Computed values

RuSi2 (I4/mcm) by WC -> calculated Eg 0.00 eV
rhombohedral Ge2Bi2Te5 (R3m) by HSEsol -> calculated Eg 0.43 eV
tetragonal RhIrBaB2 (I-4m2) by r²SCAN -> calculated Eg 0.00 eV
tetragonal Zn2InPdBa (I4mm), in the unit cell of BaPdInSn2 by r²SCAN+SOC -> calculated Eg 0.00 eV
tetragonal GaIrLa2Sb (P4/mmm), in the unit cell of La2CoGaSb by HISS -> calculated Eg 0.00 eV
NaSnAs (R3m) by PBEsol0 -> calculated Eg 1.40 eV [lab value: NaSnAs (P63mc): band gap = 0.65 eV (powder, diffuse reflectance)]
BaAu2SiSe2Te2 (C2) by r²SCAN -> calculated Eg 1.05 eV
Li3TaS4 (P-43m) by HSE06 -> calculated Eg 4.25 eV
monoclinic CdZn2Ir3Sr6 (Cm) by HSE06 -> calculated Eg 0.00 eV
tetragonal Mn2Zr (I4/mmm) by r²SCAN -> calculated Eg 0.00 eV
orthorhombic Tl2ICl (Amm2), biaxially strained by +1% in the (001) plane by RS-DDH -> calculated Eg 2.63 eV
orthorhombic AlZnLa (Imm2), biaxially strained by +2% in the (001) plane by HSE06 -> calculated Eg 0.00 eV